Q: What does HSE give for PtP2 in C2/c, No. 15?
A: The calculated smallest direct gap is 0.848 eV.

Task: estimate the HSE result for Ti2Pt2GeSi in R3m, No. 160.
Answer: calculated smallest direct gap 2.028 eV

Task: estimate the DD-r2SCANH result for ZnV2O6 in Amm2, No. 38 (under biaxial strain of +2% in the (001) plane, other dimensions fixed).
Answer: calculated smallest direct gap 4.657 eV
Experiment gives unstrained ZnV2O6 (C2/m) a smallest direct gap of 2.6 eV (powder, diffuse reflectance).

Task: estimate the HSE result for CdTiSeO6 in P312, No. 149 (fixed CdTiTeO6 cell).
Answer: calculated smallest direct gap 3.333 eV